Computed values

Compound	Symmetry	Method	Result	observed
LaBr3	Cmcm, no. 63	r2SCAN+rVV10	volume per atom 31 Å3/atom	LaBr3 (P63/m): volume 30.98 Å³/atom (diffraction)
C12H19N3O3	P2_1, no. 4	r2SCAN+rVV10	N 2p electron count per atom (filled states) 4.1; barycentre of the filled part of the N 2p band referenced to the valence band edge E_v -5.40 eV	-
AgPd6Ni2	P-6m2, no. 187	DFT-r2SCAN	shortest Ni–Pd distance 2.55 angstrom; nearest-neighbour spacing d(Pd–Pd) 2.65 angstrom; nearest-neighbour spacing d(Ag–Ag) 2.75 angstrom	-
TiRb2F5	Immm, no. 71	r2SCAN+U	effective mass of electrons 15.00 m_e	-